Simulation summary

## ZrTi3Se8 (R-3m), sheet, 1 layer
LDA results
remark: doubtful
work function: 5.6 eV

## ordered MgBr0.5I1.5 (#6)
rVV10 results
lowest optical phonon at the zone centre (negative if imaginary): 61.20 cm⁻¹

## černýite (SnCdCu2S4), As_Cd defect, 1 in every 4 substituted
r²SCAN results
remark: doubtful
net spin moment of the cell: 0.184 μB
largest spin moment on one atom: 0.039 μB

## Sc4Ag2ZnGa (R-3m), (11-20) surface, 7.1 Å film
r2SCAN+SOC results
density of states within about 0.2 eV of the Fermi level: 0.900 states/eV per atom

## Ga2AlN3 (Pm), Mg substituting for Al (site 2 of 2), 1 in 8
r2SCAN+rVV10 results
remark: doubtful
net spin moment of the cell: 0.452 μB
largest spin moment on one atom: 0.085 μB

## Sn2AsTe (#164), Se_Te defect (site 2 of 2), 1 in every 9 substituted
rev-vdW-DF2 results
remark: doubtful: it includes the strain energy of another functional's geometry
substitution energy: -0.3 eV

## AlGa6BN4As4 (#1)
r²SCAN results
energy of mixing from Ga3BN2As2 and Ga3AlN2As2 in the Cm structure: 5.347 meV/atom

## 1T-VSe2 (#164), Sn_Se defect, 1 in every 18 substituted
rVV10 results
density of states within about 0.4 eV of the Fermi level: 0.686 states/eV per atom
spin polarisation near the Fermi level: 7.56 %
net spin moment of the cell: 4.826 μB
largest spin moment on one atom: 1.158 μB

## In3Ca (#194), B_i^{0} defect, 24-atom cell, Ca-rich growth conditions
PBEsol results
formation energy: 2.1 eV

## MgGe2I6 (C2/m), sheet, 1 layer
rSCAN results
ionization potential: 6.0 eV

## ordered Zr0.5Ti0.5Si0.5Ge0.5 (#6)
PBEsol results
formation energy: -0.8 eV per atom

## PtCoIr2Ge4Si4 (#10)
r²SCAN results
formation energy: -0.3 eV per atom

## PuAl2 (Fd-3m)
GAM results
largest spin moment on one atom: 5.315 μB

## ScRh3 (Pm-3m), (111) surface, 4.5 Å film
rVV10 results
density of states within about 0.2 eV of the Fermi level: 1.710 states/eV per atom

## Zn3MgCd2O6 (#8)
PBEsol results
mean electron effective mass: 0.13 electron masses

## WGe2 (#139)
OFR2 results
density of states within about 0.4 eV of the Fermi level: 0.258 states/eV per atom

## Ge8Si5C3 (#8), As_Si defect (site 1 of 5), 1 in every 15 substituted
r²SCAN results
density of states within about 0.4 eV of the Fermi level: 0.143 states/eV per atom

## RhZrHf4(110) (#123), slab thickness = 6.8 Å
rMS-RPBEl results
work function: 3.7 eV

## elpasolite CrNaK2F6(110), slab thickness = 8.8 Å
r²SCAN results
ionization potential: 5.4 eV

## Ti2GaC MAX phase (P63/mmc), P substituting for C, 1 in 8
PBEsol results
density of states within about 0.4 eV of the Fermi level: 0.413 states/eV per atom

## alpha-PbO2-type SnO2 (Pbcn), (110) surface, 11.0 Å film
vdW-DF-cx results
ionization potential: 7.3 eV
lab value: SnO2 (rutile, P42/mnm): ionisation energy = 8.5 eV

## FeCo3Pd3 (Imm2), (010) surface, 3.5 Å film
HSE06 results
density of states within about 0.2 eV of the Fermi level: 0.296 states/eV per atom
spin polarisation near the Fermi level: -10.43 %
largest spin moment on one atom: 3.378 μB

## Po2Bi2S (#166), free-standing 2D crystal, 1-layer
rev-vdW-DF2 results
hole mass (harmonic mean over directions): 0.359 m_e

## Rh3Ru(100) (#139), slab thickness = 5.7 Å
HSE06 results
remark: doubtful
density of states within about 0.2 eV of the Fermi level: 0.962 states/eV per atom